Simulation summary

With PBEsol, we obtain for La2CoZrO6 [P4/mmm] a computed bandgap energy of 0.0 eV.
Calculations on CdTe ((001) biaxial strain, ε = +1.2%) with PBE yield a lowest zone-center optical phonon frequency (negative if imaginary) of 127.8 cm-1.
With HSE06, we obtain for ZrSn$_3$S$_3$Se$_5$ [Pm] (remark: doubtful: the step to a band edge, which was taken from another method's bands, may not hold here) a computed E$_g$ (direct) of 0.825 eV.
With LDA, we obtain for VIrSi2 [Pmc21] an E$_f$ of -0.4 eV per atom.
Calculations on PdNi$_2$ [I4/mmm] (in the ferromagnetic phase) with SCAN (remark: doubtful: it includes the strain energy of another functional's geometry) yield an E$_f$ of 0.0 eV per atom.
With PBEsol, we obtain for ordered Ba$_{0.5}$Ca$_{0.5}$F$_2$ [R$\bar{3}$m] a volume of 16 Å³/atom.
Calculations on MoSeTe [P-6m2] with HSE06 yield a computed E$_g$ (direct) of 1.531 eV.
With MACE-MPA-0 (machine-learned potential), we obtain for MnSe$_2$ [Pa$\bar{3}$] ((001)-plane biaxial strain: +3%, cell clamped out of plane) (remark: not the ground state) an E$_{strain}$ of 12.63 meV per atom and a mean in-plane stress σ$_∥$ (positive = tensile) of 3.192 GPa.
With PBEsol, we obtain for Mg$_2$GeSiO$_6$ [Cc] ((010)-plane biaxial strain: +2.4%, cell clamped out of plane) a computed bandgap energy of 3.1 eV.
Calculations on Sc$_3$BSn [Pm$\bar{3}$m] with PBEsol yield an E$_f$ of -0.6 eV per atom.
Calculations on Fe$_3$Pt$_3$PdNi$_5$ [Pm] (under uniaxial strain of +0.5% in the [100] direction) with r2SCAN yield a magnetic moment of 1.3 Bohr magnetons per atom.
With rev-vdW-DF2, we obtain for SnGeSSe [Pmc21] (+1.5% uniaxial strain along [001], other dimensions held) an E$_{strain}$ of 0.864 meV per atom and a uniaxial stress (tension positive) of 0.875 GPa.
Calculations on ordered Si$_{0.5}$Ge$_{0.5}$ [P6$_3$/mmc] with PBE yield a N(E) within ~0.2 eV of E$_F$ of 0.365 states/eV per atom.
In experiments on unstrained Mn3SnN (T1 tetragonal (c/a > 1)), the ordered moment is 3.5 μB (for Mn, Mn(III) site, approximate, preliminary data, neutron diffraction). With PBE, we obtain for Mn$_3$SnN [R$\bar{3}$m] ((0001)-plane biaxial strain: +1.5%, cell clamped out of plane) a N(E) within ~0.4 eV of E$_F$ of 0.647 states/eV per atom, a max. atomic spin moment m$_s$ of 2.773 μB, an E$_{strain}$ of 4.540 meV per atom and a mean in-plane stress σ$_∥$ (positive = tensile) of 4.001 GPa.
Experimentally, NbN (Fm-3m) has a volume of 10.47 Å³/atom (diffraction). With rev-vdW-DF2, we obtain for NbN [Fm$\bar{3}$m] a volume of 11 Å³/atom.
Calculations on Zn$_4$SiGe$_3$N$_8$ [P1] (under uniaxial strain of +1.2% in the [010] direction) with r2SCAN+D3(BJ) yield a directionally averaged hole effective mass (harmonic mean) of 1.244 m₀, an E$_{strain}$ of 1.025 meV per atom and a uniaxial stress (tension positive) of 2.380 GPa.
Calculations on NaLiC2 [C2/c] with PBE yield an E$_f$ of 0.1 eV per atom.
With EAM (force field), we obtain for Fe$_7$Ni [C2/m] (under uniaxial strain of -0.8% in the [100] direction) a volume of 11 Å³/atom.
Calculations on MnCoNiAl [P4mm] (+2.25% shear deformation between [110] and [001]) with RPBE yield a N(E) within ~0.2 eV of E$_F$ of 0.459 states/eV per atom, a spin polarization near the Fermi level of 28.38 % and a max. atomic spin moment m$_s$ of 3.087 μB.
Calculations on InAl$_3$P$_2$As$_2$ [Pmm2] ((010)-plane biaxial strain: +3%, cell clamped out of plane) with GW (G0W0@PBE) yield a computed E$_g$ (direct) of 1.900 eV.
Calculations on LaLuO$_3$ [P3m1] with PBE (remark: doubtful) yield a m$_e$* of 1.27 m₀.
Calculations on MgO [Fm-3m] (+4.5% biaxial strain in the (111) plane, other dimensions held) with PET-OMat-S+D3(BJ) (machine-learned potential) yield an E$_{strain}$ of 44.53 meV per atom and a mean in-plane stress σ$_∥$ (positive = tensile) of 15.47 GPa.
With MS2, we obtain for a sheet of HfS$_2$ a computed E$_g$ (direct) of 2.300 eV.
Measurements on NaNbO3 (Pm-3m) find a band gap of 3.29 eV (cubic perovskite). With HSE06@PBE, we obtain for cubic perovskite NaNbO$_3$ a computed bandgap energy of 3.5 eV.
With r2SCAN, we obtain for Ba$_2$PbSnO$_6$ [P4/mmm] (remark: doubtful: it includes the strain energy of another functional's geometry) an E$_f$ of -2.2 eV per atom.
With r2SCAN0, we obtain for Na$_3$V$_6$N$_{11}$ [P4bm] ((100) biaxial strain, ε = +2.4%) a computed bandgap energy of 2.4 eV.
With r2SCAN, we obtain for SnGeSi$_2$O$_8$ [P1] ((001) biaxial strain, ε = -3%) a lattice parameter along the a axis of 4.972 angstrom, a lattice parameter b of 5.052 angstrom, a cell parameter along the c axis of 9.120 angstrom, a density of 3.270 g/cm^3, a mean nearest-neighbor separation of 1.685 angstrom and a shortest Ge–neighbor distance in the first coordination shell of 1.739 angstrom.
Calculations on TiNbRu$_2$ [Fm$\bar{3}$m] (15 GPa) with PBEsol yield a lowest zone-center optical phonon frequency (negative if imaginary) of 203.2 cm-1.
Calculations on Y2TaAsO8 [Cm] (-1% biaxial strain in the (100) plane) with r2SCAN yield a computed E$_g$ (direct) of 3.739 eV.
With PBE, we obtain for ScTaCO [P$\bar{6}$m2] (remark: doubtful: it includes the strain energy of another functional's geometry) an E$_f$ of -1.5 eV per atom.
Calculations on Li$_6$O$_2$ClBr [P4/mmm] with LDA yield a computed bandgap energy of 4.4 eV.
Calculations on Hf3ZrO8 [P-4m2] with LAK yield a computed bandgap energy of 5.1 eV.